{"compound": "cubic SrVO3", "space_group": "Pm-3m", "method": "DFT (r2SCAN)", "magnetic moment per atom [μB/atom]": 0.2}
{"compound": "PdNi3B2", "space_group": "Fmm2", "system": "+2% uniaxial strain along [100]", "method": "DFT (r2SCAN)", "longest Ni–neighbour distance in the first coordination sphere [angstrom]": 2.206, "average strain perpendicular to the loading direction [%]": -0.551}
{"compound": "MnGaO₃", "space_group": "P6₃/mmc", "method": "RPA@r2SCAN", "formation energy per atom [eV per atom]": -2.0}
{"compound": "Bi₂O₂Te", "space_group": "I4/mmm", "system": "+2.4% isotropic strain within the (100) plane", "method": "DFT (r2SCAN)", "mean atomic volume [Å³ per atom]": 21}
{"compound": "Cd₅Zn₂Se₃Te₄", "space_group": "R3m", "method": "MACE-MPA-0 (machine-learned potential)", "mean atomic volume [Å³ per atom]": 32}
{"compound": "SnSeO", "space_group": "P3₁", "method": "MACE-MPA-0+D3(BJ) (machine-learned potential)", "mean atomic volume [Å³ per atom]": 25}
{"compound": "Ta₂MnRu₃", "space_group": "P4/mmm", "method": "PET-OMat-S (machine-learned potential)", "lowest q = 0 optical phonon frequency ν_opt (minus sign if imaginary) [cm⁻¹]": 79.61}
{"compound": "GaGeBi2", "space_group": "Fm-3m", "method": "LAK", "remark": "doubtful", "density of states within about 0.2 eV of the Fermi energy [states/eV per atom]": 0.656, "Fermi velocity averaged over the Fermi surface [10⁵ m/s]": 9.521}
{"compound": "In₂GeS", "space_group": "Pmn2₁", "method": "DFT (r2SCAN)", "mean atomic volume [Å³ per atom]": 28}
{"compound": "LaZrPd₆", "space_group": "P4/mmm", "system": "uniaxial strain ∥ [100]: +1.5%", "method": "hybrid DFT (HSE06)", "calculated bandgap energy [eV]": 0.0}
{"compound": "Co₃Pt₂Cu", "space_group": "C2/m", "system": "-2.25% isotropic strain within the (001) plane", "method": "DFT (PBEsol)", "density of states within about 0.2 eV of the Fermi energy [states/eV per atom]": 0.839, "electron spin polarization in an energy window around E_F [%]": -59.96, "maximum site-projected spin moment [Bohr magnetons]": 1.770, "energy relative to the unstrained structure [meV per atom]": 15.40, "average in-plane normal stress (+ tensile, − compressive) [GPa]": -8.878}
{"compound": "Mo₃S₄Te₂", "space_group": "P3̄m1", "method": "hybrid DFT (HSE06)", "density of states within about 0.2 eV of the Fermi energy [states/eV per atom]": 0.164}
{"compound": "Pb₂Mg₂SSe₃", "space_group": "P4mm", "system": "at p = 6 GPa", "method": "DFT (r2SCAN)", "remark": "doubtful", "electron effective mass [m₀]": 0.32}
{"compound": "WC", "space_group": "P4/nmm", "experiment": "WC (α, hexagonal, P-6m2): density 15.7 g/cm³ (293 K)", "method": "DFT (r2SCAN)", "lattice parameter a [angstrom]": 3.033, "lattice parameter c [angstrom]": 4.557, "ρ_calc [g/cm³]": 15.51, "mean nearest-neighbour distance [angstrom]": 2.167, "shortest center-to-vertex distance in the W coordination polyhedron [angstrom]": 2.167, "longest W–neighbour distance in the first coordination sphere [angstrom]": 2.299}
{"compound": "MgSiO3", "space_group": "P21/c", "system": "+2% biaxial strain in the (100) plane", "method": "r2SCAN+D3(BJ)", "electron effective mass [m₀]": 0.44}
{"compound": "ZrAu₆Al", "space_group": "P4/mmm", "method": "DFT (PBEsol)", "formation energy per atom [eV per atom]": -0.3}
{"compound": "Sc₂In₃BN₆", "space_group": "P3m1", "method": "DFT (PBEsol)", "remark": "doubtful", "relative permittivity ε_r (electronic contribution, averaged over directions)": 11.52, "isotropically averaged refractive index n(λ → ∞)": 3.394}
{"compound": "SnReS₄", "space_group": "P2/m", "method": "r2SCAN+rVV10", "formation energy per atom [eV per atom]": -0.4}
{"compound": "In₅N₄P", "space_group": "R3m", "system": "uniaxial strain ∥ [112̄0]: +1%", "method": "DFT (PBEsol)", "mean atomic volume [Å³ per atom]": 17}
{"compound": "MnFe₂Al₃", "space_group": "Cmmm", "system": "at p = 8 GPa", "method": "PBEsol+SOC", "density of states within about 0.2 eV of the Fermi energy [states/eV per atom]": 0.915, "maximum site-projected spin moment [Bohr magnetons]": 2.141, "maximum magnitude of the site-projected orbital moment [Bohr magnetons]": 0.033}
{"compound": "WRhNi₂", "space_group": "I4/mmm", "method": "DFT-LDA", "density of states within about 0.2 eV of the Fermi energy [states/eV per atom]": 0.706, "Fermi velocity averaged over the Fermi surface [10⁵ m/s]": 3.290}
{"compound": "Sr₅TaSb₃O₁₅", "space_group": "P3m1", "method": "DFT (r2SCAN)", "calculated min. direct gap [eV]": 1.875}
{"compound": "Sc₆O", "space_group": "P3̄1m", "method": "TASK", "density of states within about 0.2 eV of the Fermi energy [states/eV per atom]": 1.310}
{"compound": "tetrataenite (NiFe)", "system": "uniaxial strain ∥ [110]: +2.25%", "experiment": "unstrained NiFe (P4/mmm): volume 11.49 Å³/atom (diffraction)", "method": "DFT (PBEsol)", "mean atomic volume [Å³ per atom]": 11}
{"compound": "Bi4SSeTe4", "space_group": "Cm", "method": "r2SCAN+D3(BJ)", "ρ_calc [g/cm³]": 7.504, "mean nearest-neighbour distance [angstrom]": 2.972, "lattice parameter a [angstrom]": 20.36, "lattice parameter b [angstrom]": 4.294, "lattice parameter c [angstrom]": 7.433, "lattice angle β of the conventional cell [°]": 97.06}
{"compound": "CdHgZn₃Se₅", "space_group": "Imm2", "system": "+3% isotropic strain within the (001) plane", "method": "PBEsol+D3", "electron effective mass [m₀]": 0.05}
{"compound": "MgAuP", "space_group": "P6₃/mmc", "system": "at p = 8 GPa", "method": "hybrid DFT (HSE06)", "calculated bandgap energy [eV]": 0.0}
{"compound": "BaK₂GeSSe₃", "space_group": "P1", "method": "hybrid DFT (HSE06)", "calculated bandgap energy [eV]": 3.0}
{"compound": "Au3Cu", "space_group": "I4/mmm", "experiment": "Au3Cu (Pm-3m): volume 15.58 Å³/atom (diffraction)", "method": "EAM (force field)", "mean atomic volume [Å³ per atom]": 16}
{"compound": "IrPt", "space_group": "R3̄m", "method": "hybrid DFT (HSE06)", "remark": "doubtful: it includes the strain energy of another functional's geometry", "formation energy per atom [eV per atom]": 0.1}
{"compound": "NiReS₄", "space_group": "Cmmm", "method": "PET-OMat-S (machine-learned potential)", "lowest q = 0 optical phonon frequency ν_opt (minus sign if imaginary) [cm⁻¹]": -81.41}
{"compound": "C4H12I4N2", "space_group": "P-1", "method": "HSE06+D3", "calculated min. direct gap [eV]": 2.913, "direction-averaged hole mass m_h (harmonic mean) [m₀]": 1.353}